Computed values

With HSE06, we obtain for 2H-Si (+3% biaxial strain in the (10-10) plane) a computed smallest direct gap of 1.551 eV. As measured, unstrained Si (Fd-3m) has a smallest direct gap of 3.4 eV (298 K, at Γ).
With PBEsol, we obtain for 15R-CSi (at 20 GPa) a volume of 9.6 Å³ per atom. When CSi (P3m1) at ambient pressure is measured, the volume is 10.34 Å³/atom (diffraction).
Calculations on AsGeV₆ (Pm3̄, No. 200) with r²SCAN yield a density of states within about 0.2 eV of the Fermi level of 1.048 states/eV per atom.
Calculations on PtSSe₇Zr₃ (P3m1, No. 156) with rVV10 yield a bulk modulus of 38 GPa.